Computed values

DFT (PBE) predicts that Ti3Se2O4 (C2) ((001) in-plane biaxial strain of +1.5%) has a lattice constant a of 6.004 Å, a lattice constant b of 11.57 Å, a lattice constant c of 6.663 Å, a density of 2.630 g/cm³, a mean distance to the nearest neighbour of 1.947 Å and a shortest distance from Se to its first shell of neighbours of 2.411 Å.
Measurements on YLiCs2Cl6 (Fm-3m) find a = 10.479 Å (elpasolite (cubic K2NaAlF6 type), powder X-ray diffraction) and a density of 3.31 g/cm³. DFT (PBE) gives CLYC (YLiCs2Cl6) a lattice constant a of 10.62 Å, a density of 3.187 g/cm³ and a mean distance to the nearest neighbour of 2.870 Å.
DFT (PBEsol) gives La2SrP2Cl2 (Cc) a lattice constant a of 9.107 Å, a lattice constant b of 12.62 Å, a lattice constant c of 7.448 Å, a density of 4.621 g/cm³, a mean distance to the nearest neighbour of 2.871 Å and a β of the conventional cell of 123.2 °.
DFT (PBEsol) gives Rh2W2C (R-3m) ((0001) in-plane biaxial strain of -2.25%) a lattice constant a of 2.779 Å, a lattice constant c of 28.00 Å, a density of 15.58 g/cm³, a mean distance to the nearest neighbour of 2.338 Å, a shortest distance from C to its first shell of neighbours of 2.120 Å and a longest distance from C to its first shell of neighbours of 2.120 Å.
In experiments on unstrained Al4Sr (I4/mmm), a = 4.461, c = 11.209 Å and the density is 2.948 g/cm³ (X-ray density). DFT (PBE) gives Al4Sr (I4/mmm) (-3% uniaxial strain parallel to [001]) a lattice constant a of 4.496 Å, a lattice constant c of 10.92 Å, a density of 2.942 g/cm³, a mean distance to the nearest neighbour of 2.780 Å, a shortest distance from Al to its first shell of neighbours of 2.561 Å and a longest distance from Al to its first shell of neighbours of 2.675 Å.
In experiments on unstrained FeSb2 (seinajokite, marcasite type, Pnnm), the density is 8.27 g/cm³. DFT (PBEsol) gives FeSb2 (I4/mcm) (+0.5% uniaxial strain along [001]) a lattice constant a of 6.276 Å, a lattice constant c of 5.694 Å, a density of 8.865 g/cm³, a mean distance to the nearest neighbour of 2.741 Å, a shortest distance from Sb to its first shell of neighbours of 2.741 Å and a longest distance from Sb to its first shell of neighbours of 3.525 Å.
PBE+U predicts that Eu2Cd2SiP (Pmmn) has a lattice constant a of 4.257 Å, a lattice constant b of 14.80 Å and a lattice constant c of 9.608 Å.
As measured, unstrained TiO2 (rutile, P42/mnm) has a density of 4.2 g/cm³ (293 K). DFT (PBEsol) predicts that TiO2 (P3221) ((0001) in-plane biaxial strain of -1.5%) has a lattice constant a of 5.627 Å, a lattice constant c of 6.388 Å, a density of 2.272 g/cm³, a mean distance to the nearest neighbour of 1.805 Å, a shortest distance from Ti to its first shell of neighbours of 1.805 Å and a longest distance from Ti to its first shell of neighbours of 1.805 Å.
PBE+D3(BJ) predicts that AlB3N4 (P-6m2) (at 1 GPa) has a lattice constant a of 2.706 Å, a density of 2.322 g/cm³, a mean distance to the nearest neighbour of 1.563 Å, a shortest distance from Al to its first shell of neighbours of 1.563 Å and a longest distance from Al to its first shell of neighbours of 1.563 Å.
PBE+D3(BJ) gives WNbS3Se (P3m1) (-1% uniaxial strain parallel to [11-20]) a lattice constant a of 3.258 Å, a lattice constant c of 12.14 Å, a density of 6.765 g/cm³, a mean distance to the nearest neighbour of 2.453 Å, a shortest distance from Nb to its first shell of neighbours of 2.452 Å and a longest distance from Nb to its first shell of neighbours of 2.461 Å.
rVV10 predicts that ordered Ta0.5Nb0.5S2 (P-6m2) ((0001) in-plane biaxial strain of +2.4%) has a lattice constant a of 3.448 Å, a lattice constant c of 11.93 Å, a density of 5.437 g/cm³, a mean distance to the nearest neighbour of 2.523 Å, a shortest distance from Ta to its first shell of neighbours of 2.522 Å and a longest distance from Ta to its first shell of neighbours of 2.522 Å.
DFT (PBE) predicts that Cr3WN4 (P-6m2) (remark: doubtful) has a lattice constant a of 2.771 Å, a lattice constant c of 10.55 Å, a density of 9.366 g/cm³, a mean distance to the nearest neighbour of 2.061 Å, a shortest distance from W to its first shell of neighbours of 2.118 Å and a longest distance from W to its first shell of neighbours of 2.118 Å.
DFT (PBEsol) predicts that AlGaInP3 (P3m1) has a lattice constant a of 3.952 Å, a lattice constant c of 9.723 Å, a density of 3.844 g/cm³, a mean distance to the nearest neighbour of 2.386 Å, a shortest distance from Ga to its first shell of neighbours of 2.365 Å and a longest distance from Ga to its first shell of neighbours of 2.401 Å.
r2SCAN meta-GGA gives Ru2Lu3 (P63/m) a lattice constant a of 7.423 Å, a lattice constant c of 4.607 Å, a density of 10.98 g/cm³ and a mean distance to the nearest neighbour of 2.758 Å.
DFT (PBEsol) gives VOSe (Cmmm) (-3.6% uniaxial strain parallel to [100]) a lattice constant a of 6.181 Å, a lattice constant b of 8.914 Å, a lattice constant c of 2.984 Å, a density of 5.895 g/cm³, a mean distance to the nearest neighbour of 2.073 Å and a shortest distance from Se to its first shell of neighbours of 2.441 Å.
DFT (PBE) predicts that ordered Hf0.5Ti0.5Ge0.5Si1.5 (C2) ((010) in-plane biaxial strain of -2.4%) has a lattice constant a of 4.877 Å, a lattice constant b of 8.630 Å, a lattice constant c of 4.938 Å, a density of 7.032 g/cm³, a mean distance to the nearest neighbour of 2.559 Å and a shortest distance from Ge to its first shell of neighbours of 2.552 Å.